Calculated properties

crystal  symmetry  case  theory  remark  result  experimental value
rhombohedral AlCaSSb  R3m  -  r2SCAN  doubtful  direction-averaged hole mass m_h (harmonic mean) 0.290 m0  -
monoclinic Fe9Ge  C2/m  -  r2SCAN  -  density of states within about 0.2 eV of the Fermi energy 0.387 states/eV per atom; spin polarisation of the electronic states near the Fermi level -5.54 %; highest spin magnetic moment among all atomic sites 2.581 μ_B  -
orthorhombic CdHgMgS4Zn  Pmm2  -  DD-RSH-CAM  -  calculated minimum direct energy gap 2.580 eV  -
tetragonal Ru8Ta  I4/mmm  -  SevenNet-0 (machine-learned potential)  -  formation energy from the elements -0.06 eV atom⁻¹  -
tetragonal Ni2RhSn  P4/mmm  -  PET-OMat-S (machine-learned potential)  -  G_VRH 68.15 GPa; VRH Young's modulus 180.7 GPa; elastic modulus C11 236.1 GPa; elastic modulus C12 166.6 GPa; elastic modulus C13 132.0 GPa; elastic modulus C33 230.2 GPa  -
orthorhombic FHI2KV  Pmmm  -  PBEsol  -  mean atomic volume 23.9 Å^3/atom  -
MgIrSn2  Cmcm  -  HSEsol  -  calculated electronic band gap 0.00 eV  -
orthorhombic tritantalum pentanitride  Cmcm  -3% axial strain in the [100] direction  PET-OMAD-S (machine-learned potential)  -  mean atomic volume 12.6 Å^3/atom  unstrained Ta3N5 (Cmcm): volume 12.73 Å³/atom (diffraction)
monoclinic Ba2O9SrTi3  Cm  -  WC  -  calculated electronic band gap 2.10 eV  -
tetragonal H4N2Yb  I4_1/amd  -  DD-r²SCANH  4f levels left out  calculated minimum direct energy gap 5.629 eV  -
Ti2Ir5Mn  Amm2  -  PBEsol  -  density of states within about 0.2 eV of the Fermi energy 0.850 states/eV per atom; spin polarisation of the electronic states near the Fermi level -8.23 %; highest spin magnetic moment among all atomic sites 2.636 μ_B  -
triclinic C16H4Cl4N4  P-1  -  rVV10  -  effective mass of electrons 3.99 m0  -
rhombohedral BaN2Zr  R-3m  -  PBEsol  -  elastic Debye temperature θ_D 489.0 K  -
monoclinic Fe2Ni3Pd4  C2/m  -  EAM (force field)  -  mean atomic volume 13.0 Å^3/atom  -
orthorhombic Al3CuNiPt  Pmm2  -  WC  doubtful: it includes the strain energy of another functional's geometry  formation energy from the elements -0.27 eV atom⁻¹  -
TaRuFeAl  F-43m  -  HSE06  -  elastic modulus C44 170.9 GPa; Poisson's ratio (Hill) 0.231; speed of sound (longitudinal, polycrystalline) 6.486 km s⁻¹; transverse sound velocity v_t of the polycrystalline aggregate 3.836 km s⁻¹; elastic Debye temperature θ_D 530.3 K  -
monoclinic C8H2F4Se4  C2/m  at p = 4.5 GPa  HLE17  -  calculated minimum direct energy gap 1.524 eV  -
cubic ethenetetracarbonitrile  P-43m  -  HSE06+D3  -  calculated minimum direct energy gap 5.259 eV  -
CaNi3SiGe3O12  R-3  -  PBE0  -  highest spin magnetic moment among all atomic sites 1.734 μ_B  -
monoclinic S7Sn3TeW  Pm  -  r²SCAN+rVV10  -  mass per unit volume 5.242 g/cm^3; mean nearest-neighbour distance 2.527 Å; unit-cell parameter a 6.437 Å; unit cell dimension b 3.575 Å; cell parameter along the c axis 12.48 Å; angle β between the conventional lattice vectors a and c 100.2 deg  -
orthorhombic AlPbZnZr  Pmmm  under biaxial strain of -2.4% in the (001) plane  PET-OMAD-S (machine-learned potential)  -  mean atomic volume 18.8 Å^3/atom  -
orthorhombic CaLuSi2  Amm2  -  PET-OMat-S (machine-learned potential)  -  formation energy from the elements -0.60 eV atom⁻¹  -
triclinic CdInLiSeTe2  P1  P1 configuration, 50% heteroatomic pairs  PBEsol  -  formation energy from the elements -0.57 eV atom⁻¹  -
Pb2Ti4O9F2  C2/m  +2% biaxial strain in the (010) plane  r2SCAN  -  distance from oxygen to the furthest atom in its first coordination sphere 2.116 Å; strain perpendicular to the (010) plane -1.416 %  -
trigonal tungsten(VI) chloride  P-31m  -  DD-r²SCANH  -  calculated electronic band gap 3.07 eV  -
orthorhombic ClCr2ISe2  Pmm2  -  TM  -  highest spin magnetic moment among all atomic sites 3.018 μ_B  -
rhombohedral Ba2Lu4O9Sr  R32  at p = 20 GPa  r2SCAN  -  effective mass of electrons 2.61 m0  -
cubic TaTiW2  Fm-3m  -  HSE06  -  density of states within about 0.4 eV of the Fermi energy 0.936 states/eV per atom  -
elpasolite Cl6Cs2NaYb  -  -  PBEsol  -  mean atomic volume 29.5 Å^3/atom  -
In2CdTe2  P21/m  -  LDA  -  density of states within about 0.2 eV of the Fermi energy 0.332 states/eV per atom  -
rhombohedral B2Ba2CoO6  R-3m  -  optB88-vdW  doubtful: the average over energy may be far from the value at the Fermi level itself, and can even change the other way  density of states within about 0.4 eV of the Fermi energy 0.339 states/eV per atom  -
Lu2GaSi2  Immm  -  r2SCAN  -  density of states within about 0.2 eV of the Fermi energy 0.384 states/eV per atom  -